Computed values

Task: estimate the PET-MAD-S 1.6+D3(BJ) (machine-learned potential) result for HgB2C8N8 [P-3m1] (+1.5% biaxial strain in the (0001) plane).
Answer: mean atomic volume 17.1 Å3/atom

Q: What does PBEsol+SOC give for tetragonal RuY₃Zn₂ [P4/mmm]?
A: The density of states within about 0.2 eV of the Fermi energy is 0.806 states/eV per atom.

Q: What does optB88-vdW give for Ta2Pd [Fmmm]?
A: The density of states within about 0.2 eV of the Fermi energy is 0.762 states/eV per atom, the mean Fermi speed is 4.497 10⁵ m/s and the energy relative to the P4/nmm phase is 20.95 meV per atom.

Task: estimate the HISS result for trigonal S₂Se₄SnZr₂ [P3m1] (under uniaxial strain of +1.2% in the [112̄0] direction).
Answer: theoretical Eg (direct) 1.953 eV

Q: What does HSE give for tetragonal HfPt₂ [I4/mmm]?
A: The density of states within about 0.2 eV of the Fermi energy is 0.408 states/eV per atom and the mean Fermi speed is 5.134 10⁵ m/s.

Task: estimate the GGA-PBEsol result for rhombohedral CsSSbTe [R3m].
Answer: second-order elastic constant C13 22.71 GPa, second-order elastic constant C33 62.20 GPa, second-order elastic constant C44 20.52 GPa, Poisson's ratio (Voigt–Reuss–Hill average) 0.277, vL (polycrystal) 3.299 km s⁻¹ and polycrystalline transverse sound velocity 1.831 km s⁻¹

Q: What does HSE give for rhombohedral NNaO₃ [R32]?
A: The mean atomic volume is 13.1 Å3/atom.
Measurements on NNaO3 (R-3c) find a volume of 12.28 Å³/atom (diffraction).

Task: estimate the PET-OMat-S (machine-learned potential) result for Mg3ZnSeTe3 [Cm].
Answer: mean atomic volume 31.4 Å3/atom

Task: estimate the r²SCAN result for rhombohedral CoGe₂IrSi₂ [R3̄m].
Answer: density ρ 8.443 g cm⁻³, nearest-neighbor distance averaged over all atoms 2.357 Å, unit-cell parameter a 3.905 Å, unit-cell parameter c 20.22 Å and mean bond length between the Ir site and its 8 nearest neighbours 2.530 Å

Q: What does HSE give for hexagonal RhTe₂Ti₆ [P6̄2m]?
A: The density of states within about 0.2 eV of the Fermi energy is 0.543 states/eV per atom.

Task: estimate the GGA-PBEsol result for orthorhombic Co₄InMnTl₂ [Pmmm].
Answer: E_form 0.37 eV/atom

Q: What does PET-MAD-S 1.6+D3(BJ) (machine-learned potential) give for rhombohedral Ca₂HgS₄Zn [R3m]?
A: The lowest optical-branch frequency at the BZ center (negative for an imaginary mode) is 12.75 cm⁻¹.

Task: estimate the MACE-MPA-0 (machine-learned potential) result for Ba2RuCuN [P4/mmm] (remark: without LO-TO splitting).
Answer: highest-frequency Γ mode without LO–TO splitting 454 cm⁻¹

Task: estimate the GGA-PBEsol result for trigonal AlO₃Pb [P3̄1m].
Answer: bulk modulus B 80 GPa

Task: estimate the HSE06+BSE result for tetragonal Mg₄O₅Zn [I4/mmm] (at 9 gigapascals).
Answer: lowest direct exciton binding energy 0.469 eV, lowest optically allowed excitonic transition energy 5.597 eV and BSE refractive index at 589 nm 1.851

Q: What does SevenNet-0 (machine-learned potential) give for LaAgO2 [P63/mmc]?
A: The E_form is -2.24 eV/atom.

Q: What does GGA-PBEsol give for trigonal CsF₆GeLi [P312] (+1.5% (0001) biaxial strain)?
A: The lowest optical-branch frequency at the BZ center (negative for an imaginary mode) is 47.84 cm⁻¹.

Task: estimate the GGA-PBEsol result for orthorhombic HNaS [Cmcm].
Answer: mean atomic volume 16.4 Å3/atom

Task: estimate the vdW-DF result for orthorhombic Au₂CuNiSn₂ [Immm].
Answer: density of states within about 0.2 eV of the Fermi energy 0.498 states/eV per atom

Q: What does LDA give for hexagonal MgO₂Zn [P6̄m2] (under uniaxial strain of +1.6% in the [11̄00] direction)?
A: The total energy per atom referenced to zero strain is 0.774 meV per atom and the uniaxial stress (tension positive) is 1.469 GPa.

Q: What does LDA give for Sn2GeSi5 [Cmm2]?
A: The theoretical Eg (direct) is 0.234 eV.

Task: estimate the r²SCAN result for orthorhombic Au₂ClCs₃ [Immm] (remark: without LO-TO splitting).
Answer: highest-frequency Γ mode without LO–TO splitting 111 cm⁻¹

Task: estimate the optB88-vdW result for orthorhombic AgAlSSe [I2₁2₁2₁].
Answer: hole conductivity effective mass (directional harmonic mean) 1.069 m0

Q: What does r²SCAN give for hexagonal CuNbPt [P6̄m2]?
A: The E_form is -0.43 eV/atom.